Compound	Symmetry	System	Theory	V/N [A^3/atom]	measured
MgCdV2O7 (magnesium cadmium vanadium oxide)	C2	-	LDA	12.4	-
Sc2Te2S	R-3m	-	r2SCAN+D3(BJ)	25.9	-
TiZn3 intermetallic	P4/mmm	-	r2SCAN	14.5	TiZn3 (Pm-3m): volume 15.20 Å³/atom (diffraction)
Li3Lu2ScPt3Ge3	Imm2	-	PBEsol	15.8	-
CsCu2BiCl6 (cesium copper bismuth chloride)	R-3	-1% uniaxial strain along [0001]	LDA	30.5	-
Sr6Te2S3Se	C2	-	PET-OMat-S (machine-learned potential)	31.8	-
CaSeO4	I-4	-	r2SCAN	25.7	-
HgB2C8N8	P-3m1	+1.5% biaxial strain in the (0001) plane	r2SCAN+D3(BJ)	16.8	-
Ba2CuNiO4 (barium copper nickel oxide)	C2/m	-2% biaxial strain in the (001) plane	r2SCAN	15.5	-
ScMgPd6 intermetallic	P4/mmm	-	r2SCAN	15.5	-
ZrV4W intermetallic	F-43m	-	HISS	14.8	-
Ru3Zn intermetallic	Pmmm	-	HISS	13.2	-
Na2LiInCl6 (sodium lithium indium chloride)	R3	-	PBEsol	25.2	-
NaAg3Br3I	P4/mmm	-	PET-OMAD-S (machine-learned potential)	24.6	-
SnPbGe3Si3	Pm	-0.8% biaxial strain in the (001) plane	SevenNet-0 (machine-learned potential)	25.9	-
BaNaAuF6	C2	-	SevenNet-0 (machine-learned potential)	18.8	-